Computed values

Cd2Zn2S3Se (P3m1), Au on the Cd site (next to 1 S and 3 Se), sublattice concentration 1/8 / PBE+D3 (remark: doubtful: the moment doesn't fit the electron count, so bands are partly filled on this k-mesh) / net spin moment of the cell: 0.556 μB / largest spin moment on one atom: 0.140 μB
Zr3GeO8 (I-42m), Ta on the Zr site (4-fold site), sublattice concentration 1/6 / r2SCAN / substitution energy: 3.42 eV
intermetallic TaMo2 (Fmmm), (110)-oriented surface, t_film = 3.9 Å / AM05 / density of states within about 0.2 eV of the Fermi level: 1.282 states/eV per atom
4H-SiC, (10-10)-oriented surface, film thickness: 10.7 Å, termination: H / PBE0@PBE / computed band gap: 4.23 eV; vs experiment: bulk SiC (4H polytype, P63mc): band gap 3.26 eV
rutile GeO2 (P42/mnm), (100) surface, 4.4 Å film / PBEsol / ionization energy: 8.60 eV
intermetallic ZrCu2Cd (Fm-3m), (110)-oriented surface, t_film = 4.5 Å / PW91 / work function: 4.14 eV
elpasolite Cs2LiYCl6 (Fm-3m), Rb substituting for Cs, 1 in 8 / PBEsol / substitution energy: 0.22 eV
NiPb3P4 (I-42m), (100) surface, 11.9 Å film / PBE / mean distance to the nearest neighbour: 2.388 Å / distance between the film's outermost nuclei: 10.25 Å / shortest distance between two atoms: 2.137 Å
lead iron titanium oxide (PbFe2TiO6) (R3) / PBEsol / largest spin moment on one atom: 3.635 μB
CrGaS2Br2 (Pmm2), sheet, 2 layers / LDA / electron affinity: 5.61 eV
ZrNb2CN2 (I4/mmm), neutral Nb vacancy, 30-atom cell, from the pure elements / PBEsol / formation energy: 2.04 eV
cadmium magnesium zinc oxide (CdMgZn2O4) (Amm2) / PBEsol / computed band gap: 0.66 eV
ordered Si0.5Ge0.5 (Pmma) / PBE / computed band gap: 0.28 eV; vs experiment: Si0.5Ge0.5 (alloy, amorphous): optical gap 1.45 eV (film, hydrogenated a-Si,Ge:H, about 50 at.% Ge, glow discharge, Tauc plot)
ZnSiO3 (C2/m) / HSE06@PBE / computed smallest direct gap: 4.822 eV
hafnium indium nitride (Hf3InN4) (Pm-3m), C on the N site (next to 6 Hf), sublattice concentration 1/16 / PBE / density of states within about 0.4 eV of the Fermi level: 0.274 states/eV per atom
titanium molybdenum phosphide (TiMoP2) (Imm2), (010)-oriented surface, t_film = 8.3 Å / PBE / mean distance to the nearest neighbour: 2.422 Å / distance between the film's outermost nuclei: 6.713 Å / shortest distance between two atoms: 2.353 Å